Computed values

| Crystal | Space group | Case | Functional | Average volume per atom [Å^3/atom] | experimental value |
|---|---|---|---|---|---|
| In3CuCl4 | I-42m | - | PET-OMat-S (machine-learned potential) | 36.5 | - |
| ScZn2Si | P4/mmm | - | OFR2 | 15.5 | - |
| ordered LiCaBr$_{0.5}$Cl$_{2.5}$ | P1 | - | hybrid DFT (HSE06) | 24.6 | - |
| indium vanadate | I4$_1$/a | - | DFT-PBEsol | 10.9 | InVO4 (Cmcm): volume 13.53 Å³/atom (diffraction) |
| yttrium oxytelluride | I4/mmm | under uniaxial strain of +0.8% in the [100] direction | SevenNet-l3i5 (machine-learned potential) | 19.7 | - |
| YScAg | I4mm | - | DFT-PBEsol | 23.4 | - |
| SnPbS$_4$ | P3m1 | m/n superlattice, m = 1, n = 1 | r2SCAN+D3(BJ) | 23.7 | - |
| Pb$_2$CGe | P6$_3$mc | - | PET-MAD-S 1.6 (machine-learned potential) | 25.3 | - |
| In$_5$Sb$_3$Te$_3$ | Pmm2 | - | GAM | 40.3 | - |
| MgPt$_6$Pd | Fm$\bar{3}$m | - | PET-OMAD-S (machine-learned potential) | 14.9 | - |
| rock-salt ScN | Fm-3m | +1.5% biaxial strain in the (110) plane | PET-OMat-S (machine-learned potential) | 11.8 | unstrained ScN (Fm-3m): volume 11.46 Å³/atom (diffraction) |
| ordered Ga$_{0.4}$Al$_{0.6}$N | I4/mmm | - | PET-MAD-S 1.6 (machine-learned potential) | 8.7 | - |
| Zn$_2$WO$_4$ | C2/c | - | hybrid DFT (HSE06) | 13.6 | - |
| ordered Sn$_{0.4}$Si$_{0.4}$Ge$_{0.2}$ | R3m | - | GFN1-xTB (tight binding) | 26.5 | - |
| CaAgCuSi$_2$ | I$\bar{4}$m2 | - | DFT-PBEsol | 17.2 | - |
| Ge$_2$Pb$_7$C | R3m | - | optB86b-vdW | 33.4 | - |